Simulation summary

We ran r²SCAN on B2 RhGa in Pm-3m and found that its modulus of rigidity is 77 GPa and its modulus of elasticity in tension is 206 GPa. We ran r²SCAN on YAl2 in Cmmm and found that its E_form is -0.4 eV atom⁻¹. Measurements on YAl2 (Fd-3m) find a formation enthalpy of -160 kJ/mol (give or take 0.026, at 298 K, by high-temperature Calvet calorimetry). We ran r²SCAN on Ba5Co5O14 in P-3m1 and found that its modulus of rigidity is 57 GPa and its modulus of elasticity in tension is 147 GPa. We ran r²SCAN on Bi3Ta12NbO36 in P1 and found that its density ρ is 8.66 g/cm³, its signed distance to the hull of all other phases (positive above) is 65 meV atom⁻¹ and its energy of cohesion is 6.86 eV atom⁻¹. When YPd4P2 in P42/mnm is calculated with r²SCAN, the density ρ is 8.57 g/cm³, the signed distance to the hull of all other phases (positive above) is 46 meV atom⁻¹, the energy of cohesion is 4.77 eV atom⁻¹ and the density of states at the Fermi level is 0.63 per eV per atom. When a (1 1 0)-oriented gamma-Bi2Sn2O7 surface is calculated with HSE06, as a correction to r2SCAN+rVV10 (remark: the crystal distorts in a learned potential), the HSE06 ionization potential is 6.88 eV and the depth of the HSE06 conduction band minimum below the vacuum level is 3.03 eV. When Tl2Pb2Se3 in C2/m is calculated with r2SCAN+rVV10, the V/N is 30 Å³/atom. When ScNb2O6 in P21/c is calculated with r²SCAN, the E_form is -3.1 eV atom⁻¹. When YZr2Sn in Cmcm is calculated with r²SCAN, the total magnetic moment per atom is 0.0 μ_B/atom. We ran HSE on GaZr8Ge7O32 in I-4 and found that its calculated band-gap energy is 0.0 eV. When Ag2HgSe2 in P21/c is calculated with optB86b-vdW, the V/N is 23 Å³/atom. When Ca2RuO4 in Pbca is calculated with r²SCAN, the modulus of rigidity is 51 GPa and the modulus of elasticity in tension is 135 GPa. When Ba3Bi4 in Cmcm is calculated with r2SCAN+rVV10, the V/N is 39 Å³/atom. We ran r²SCAN on MnCo2Ga4 in P4/mmm (remark: the magnetic order is undecided) and found that its total magnetic moment per atom is 0.0 μ_B/atom. We ran r²SCAN on spinel Cu2GeO4 in I41/amd and found that its calculated band-gap energy is 1.6 eV. We ran the study of a defect (r2SCAN+rVV10, against HSE06's band edges) on the carbon interstitial in In7GaP8 in F-43m and found that its defect formation energy for a midgap Fermi level, minimized over the allowed atomic chemical potentials is 4.35 eV and its interstitial E_f at E_F = E_g/2 (elemental chemical potential) is 4.35 eV. We ran r²SCAN on ScPt2In in Fm-3m and found that its total magnetic moment per atom is 0.0 μ_B/atom. We ran r2SCAN+rVV10 on the (001) surface of HgIn2Se3 in Pmma and found that its valence band maximum below the vacuum level is 4.9 eV. We ran r²SCAN on YBi15Zr16O56 in R-3m and found that its total magnetic moment per atom is 0.0 μ_B/atom. When a (4 1 1)-oriented ZnAs2 surface in I4122 is calculated with r2SCAN+rVV10, the surface energy σ is 0.7 J/m2. We ran r²SCAN on VRuP2 in P21/m and found that its total magnetic moment per atom is 0.0 μ_B/atom. When a (11-20)-oriented Pt9Ag17Hg surface in R3m is calculated with r²SCAN, the vacuum work function is 4.5 eV. We ran r²SCAN on Pr2FeRuSi2 in P-4m2 and found that its modulus of rigidity is 43 GPa and its modulus of elasticity in tension is 108 GPa. We ran r²SCAN on Hf2Co2Ga in Immm and found that its spin polarization of the current (negative for minority spin) is 42 %, its minimum plasma frequency over all directions is 2.77 eV, its ω_p (maximum over directions) is 4.60 eV, its electron mean free path–resistivity product λρ_0 is 14.4 10⁻¹⁶ Ω m², its ρλ figure of merit along the optimum axis is 10.7 10⁻¹⁶ Ω m² and its ρλ figure of merit along the least favorable axis is 25.4 10⁻¹⁶ Ω m².